{"compound": "4H-ZnS", "system": "-0.8% axial strain in the [0001] direction", "expt.": "unstrained ZnS (4H, P63mc): a = 3.814, c = 12.46 Å; unstrained ZnS (6H, P63mc): density = 4.099 g/cm³", "method": "r²SCAN", "a [Å]": 3.815, "cell parameter along the c axis [Å]": 12.36, "ρ_calc [g/cm³]": 4.154, "average nearest-neighbor distance [Å]": 2.327, "shortest Zn–X distance (X in the first shell) [Å]": 2.325, "distance from Zn to its farthest first-shell neighbor [Å]": 2.332}
{"compound": "D022 TaPt3", "space_group": "I4/mmm", "method": "r²SCAN", "bulk resistivity at room temperature [micro-ohm cm]": 12.3}
{"compound": "InAl₂BN₄", "space_group": "P-42m, tetragonal", "system": "+2% (001) biaxial strain", "method": "r²SCAN", "a [Å]": 4.468, "cell parameter along the c axis [Å]": 4.186, "ρ_calc [g/cm³]": 4.681, "average nearest-neighbor distance [Å]": 1.791, "shortest B–X distance (X in the first shell) [Å]": 1.675, "distance from B to its farthest first-shell neighbor [Å]": 1.675}
{"compound": "CaNb₂Pt₂", "space_group": "I4/mmm, tetragonal", "method": "MS-B86bl", "ΔE_f [eV per atom]": -0.40}
{"compound": "Zn₂PCl₂", "space_group": "C2/m, monoclinic", "system": "cell parameters taken from Hg₂PCl₂", "method": "r²SCAN", "remark": "without LO-TO splitting", "highest-frequency Γ mode without LO–TO splitting [cm^-1]": 393}
{"compound": "Nb", "space_group": "Fddd", "system": "+0.75% biaxial strain in the (010) plane", "method": "r²SCAN", "lowest zone-center optical phonon frequency (negative if imaginary) [cm^-1]": 37.62}
{"compound": "HfPt2Cu", "space_group": "I4/mmm", "method": "GGA-PBEsol", "volume per atom [Å³/atom]": 15.2}
{"compound": "Sr₃PdAs₄", "space_group": "Immm, orthorhombic", "system": "+2.4% (001) biaxial strain", "method": "MACE-MPA-0 (machine-learned potential)", "lowest zone-center optical phonon frequency (negative if imaginary) [cm^-1]": 59.01}
{"compound": "Ti₄RuCu₃", "space_group": "P4mm, tetragonal", "method": "HSE", "ΔE_f [eV per atom]": -0.16}
{"compound": "wurtzite BAs", "expt.": "BAs (F-43m): volume = 13.63 Å³/atom (diffraction)", "method": "PET-MAD-S 1.6 (machine-learned potential)", "volume per atom [Å³/atom]": 13.7}
{"compound": "InGaAlPAs₂", "space_group": "Cm, monoclinic", "method": "optB88-vdW", "remark": "doubtful: it includes the strain energy of another functional's geometry", "energy of mixing ΔE_mix (reference states: Ga₂AlPAs₂ and In₂AlPAs₂, both in space group Cm) [meV/atom]": 1.685}
{"compound": "CuAuMg₆Zn₄", "space_group": "Imm2, orthorhombic", "method": "r²SCAN", "near-Fermi-level density of states (DOS, window half-width ≈ 0.4 eV) [states/eV per atom]": 0.238, "max. Γ phonon freq. (computed cell) [cm^-1]": 323.9}
{"compound": "SrAgGaN", "space_group": "P4/nmm", "method": "v2-sregTM", "near-Fermi-level density of states (DOS, window half-width ≈ 0.2 eV) [states/eV per atom]": 0.258}
{"compound": "ordered CaSe₀.₈Te₀.₂", "space_group": "I4/m, tetragonal", "method": "M06", "theoretical E_g [eV]": 3.71}
{"compound": "Li₆BiSb", "space_group": "P4/mmm, tetragonal", "system": "SL with (m, n) = (1, 1)", "method": "GGA-PBEsol", "ΔE_f [eV per atom]": -0.61}
{"compound": "ordered Mg₀.₂₅Zn₀.₇₅Te₀.₂₅Se₀.₇₅", "space_group": "Pm, monoclinic", "method": "HSE", "mean distance d_avg of the 4 nearest atoms from the Mg site [Å]": 2.610}